Computed values

When FeB-type YNi(010) (8.1 Å thick film) is calculated with PET-MAD-S 1.6 (machine-learned potential), the surface energy is 1.44 J/m2.
When the (010) facet of AgInSn intermetallic (Amm2) (8.7 Å thick film) is calculated with r2SCAN (remark: doubtful: it includes the strain energy of another functional's geometry), the surface energy is 0.53 J/m2.
When the (11-20) surface of NiAl3 (R-3m) (8.4 Å film) is calculated with EAM (force field), the surface energy is 1.28 J/m2.
When ordered Ba₀.₅Sr₀.₅Hf₀.₅Zr₀.₅O₃(100) (I4̄) (8.8 Å thick film) is calculated with revTPSS (remark: doubtful: it includes the strain energy of another functional's geometry), the surface energy is 1.25 J/m2.
When the (001) surface of RhSi (P21/c) (10.2 Å film) is calculated with PBEsol (remark: doubtful: it includes the strain energy of another functional's geometry), the surface energy is 1.72 J/m2.
We ran PBE on the (100) surface of Te8S (C2) (11.0 Å film) (remark: doubtful: it includes the strain energy of another functional's geometry) and found that its surface energy is 0.19 J/m2.
We ran r2SCAN on the (001) facet of CoCu₂ intermetallic (I4/mmm) (22.0 Å thick film) (remark: doubtful: it includes the strain energy of another functional's geometry) and found that its surface energy is 1.75 J/m2.
We ran SevenNet-l3i5 (machine-learned potential) on zinc blende titanium(IV) carbide(110) (F4̄3m) (8.4 Å thick film) and found that its surface energy is 1.77 J/m2. Measurements on TiC (Fm-3m) find a mean surface energy of 1.19 J/m² (polycrystal).
We ran PET-MAD-S 1.6 (machine-learned potential) on the (112̄0) facet of lithium calcium gallium arsenide (LiCaGaAs₂) (P3m1) (6.2 Å thick film) and found that its surface energy is 0.71 J/m2.
When ordered Zr₀.₅Ti₀.₅N(110) (P4/mmm) (4.5 Å thick film) is calculated with PBEsol (remark: doubtful: it includes the strain energy of another functional's geometry), the surface energy is 1.56 J/m2.
When hexagonal close-packed elemental ruthenium(101̄0) (7.1 Å thick film) is calculated with EAM (force field), the surface energy is 2.93 J/m2.
We ran PET-OMat-S (machine-learned potential) on ordered Ga₀.₄Al₀.₆Sb(010) (Cm) (6.6 Å thick film) and found that its surface energy is 0.52 J/m2.
We ran CHGNet 0.3.0 (machine-learned potential) on fcc platinum(001) (3.9 Å thick film) and found that its surface energy is 1.31 J/m2. Experimentally, Pt (Fm-3m) has a mean surface energy of 2.49 J/m² (by extrapolating the liquid's surface tension to 0 K).
We ran PBE on BAlP₂(112̄0) (R3m) (8.8 Å thick film) (remark: doubtful: it includes the strain energy of another functional's geometry) and found that its surface energy is 0.68 J/m2.
We ran LDA on ReSTe(001) (F4̄3m) (10.0 Å thick film) (remark: doubtful: it includes the strain energy of another functional's geometry) and found that its surface energy is 0.83 J/m2.
We ran PBEsol on the (100) facet of Ag₂GeO₃ (silver metagermanate) (Pmmn) (7.6 Å thick film) and found that its surface energy is 0.68 J/m2.